Computed values

La4SeS3At4 (Cm, monoclinic)
functional: HSE06+D3(BJ)
average electron effective mass: 1.02 m₀

Mo4CoP (I422, tetragonal)
functional: r2SCAN meta-GGA
product of resistivity and electron mean free path along the c direction: 15.65 10⁻¹⁶ Ω m²

CuAuZnPbSe4 (I-4, tetragonal)
functional: PET-MAD-S 1.6 (machine-learned potential)
elastic stiffness c44: 23.06 GPa
Poisson's ratio from the Hill-averaged bulk and shear moduli: 0.369
polycrystalline longitudinal sound velocity: 3.228 km s⁻¹
aggregate shear-wave velocity VS: 1.470 km s⁻¹
θD from elastic constants: 167.7 K

CaMg2VO4 (Cmmm, orthorhombic)
functional: HSE06 hybrid DFT
remark: not the ground state
largest normal-mode wavenumber at the simulation cell's Brillouin-zone center: 587.7 cm⁻¹
largest single-site spin moment (m_max): 2.380 μ_B
enthalpy of mixing ΔH_mix from the Cmmm end members Mg3VO4 and Ca3VO4: 70.47 meV atom⁻¹

monoclinic NO2
functional: r²SCAN+D3(BJ)
calculated lowest direct bandgap: 3.065 eV

La2AsS (P4/mmm, tetragonal)
functional: HSE06 hybrid DFT
θD from elastic constants: 309.7 K

Al2BiSbO8 (Immm, orthorhombic)
functional: DFT-LDA
mean atomic volume: 10.6 Å³ per atom

HfZrCo2As2 (P-4m2, tetragonal)
functional: HSE06 hybrid DFT
mean atomic volume: 15.9 Å³ per atom

Sr4SnTe5 (I4/mmm, tetragonal), +0.75% uniaxial strain along [001]
functional: WC
mean atomic volume: 35.6 Å³ per atom

Zn2Al (Cmmm, orthorhombic)
functional: PET-MAD-S 1.6 (machine-learned potential)
remark: without LO-TO splitting
highest optical phonon frequency at Γ: 274 cm⁻¹

V6CoPd (Pm-3, cubic)
functional: SCAN
density of states within about 0.2 eV of the Fermi energy: 1.258 states/eV per atom

Zn2SiSeS3 (P1, triclinic)
functional: HSE06 hybrid DFT
mean atomic volume: 21.2 Å³ per atom

Fe6Al3VSi2 (Cmmm), +0.8% uniaxial strain along [001]
functional: DFT (PBEsol)
mean atomic volume: 11.0 Å³ per atom

NbC (Cmcm, orthorhombic), on the lattice of NbB
functional: r2SCAN meta-GGA
calculated band-gap energy: 0.00 eV
observed: unstrained NbC (NaCl type, Fm-3m): band gap 0 eV (a metal, no gap)

Ga3P2As (P3m1, trigonal), +1.5% biaxial strain in the (0001) plane
functional: PBEsol+D3(BJ)
mean atomic volume: 21.3 Å³ per atom

BaSrTe2O8 (R-3, rhombohedral)
functional: DFT (PBEsol)
isotropic shear modulus μ (Hill approximation): 12.43 GPa
VRH Young's modulus: 33.80 GPa
elastic stiffness c11: 61.19 GPa
elastic stiffness c12: 40.06 GPa
elastic stiffness c13: 32.77 GPa

Ca2CuO3 (Immm, orthorhombic), -3% uniaxial strain along [100], other dimensions held
functional: HSE06 hybrid DFT
calculated band-gap energy: 0.00 eV
observed: unstrained Ca2CuO3 (Immm): band gap 1.7 eV (electron spectroscopy)

Ba2ZnSbO6 (Fm-3m, cubic), on the lattice of Ba2MgSbO6
functional: vdW-DF2
density of states within about 0.2 eV of the Fermi energy: 0.962 states/eV per atom

SrMgTi2N4 (P4mm, tetragonal)
functional: DFT (PBEsol)
directionally averaged hole effective mass (harmonic mean): 0.356 m₀

Li2ScTlS2Se2 (P1), -2.25% uniaxial strain along [010]
functional: DFT (PBEsol)
remark: without LO-TO splitting
highest optical phonon frequency at Γ: 370 cm⁻¹

Na2CdSnTe4 (I-4), on the lattice of Na2ZnSnTe4
functional: r2SCAN meta-GGA
calculated lowest direct bandgap: 1.609 eV

Rb2NaRhBr6 (P-3m1)
functional: DFT-LDA
calculated band-gap energy: 1.34 eV

K3Sb (P6_3/mmc, hexagonal)
functional: DFT (PBEsol)
isotropic shear modulus μ (Hill approximation): 6.82 GPa
VRH Young's modulus: 17.40 GPa
elastic stiffness c11: 24.78 GPa
elastic stiffness c12: 11.49 GPa
elastic stiffness c13: 3.90 GPa

Mg2NiIr (Fm-3m, cubic)
functional: DFT-LDA
density of states within about 0.2 eV of the Fermi energy: 0.396 states/eV per atom
average Fermi velocity: 6.518 10⁵ m/s